Within r²SCAN, GaAl2Te3 (C2/m, no. 12) is found to have a calculated minimum direct band gap of 1.91 eV.

Within r²SCAN+rVV10, HfP2O6F2 (P-3m1, no. 164) is found to have a calculated band-gap energy of 5.47 eV.

Within r²SCAN, RhSb (Pnma) is found to have a volume of 18.7 Å³/atom. In the lab, it shows a volume of 18.23 Å³/atom (diffraction).

the CuNiMnO4 (101) surface (Imma, no. 74) was studied in r²SCAN+U, where its surface energy σ equals 1.23 J m⁻².

Within r²SCAN, Pt3Te2 (Cmcm, no. 63) is found to have a mass per unit volume of 13.75 g/cm^3, a decomposition energy ΔEd (compound minus competing phases) of 231 meV per atom, a cohesion energy of 4.39 eV atom⁻¹ and an electronic density of states at the Fermi level N(EF) of 0.52 per eV per atom.

CdPSe2S (C2/m, no. 12) was studied in HSE06+D3, where its volume equals 22.8 Å³/atom.

double perovskite Ba2LuNbO6 was studied in the study of doping limits (r²SCAN, against HSE06's band edges), where its p-type dopability limit above the valence band edge equals 1.00 eV and its upper limit of the Fermi level under n-type doping, measured down from the CBM equals -0.01 eV.

Ba3AlP3 (Cmce) was studied in the study of doping limits (r²SCAN, against HSE06's band edges), where its upper limit of the Fermi level under n-type doping, measured down from the CBM equals -0.34 eV and its p-type dopability limit above the valence band edge equals -0.04 eV.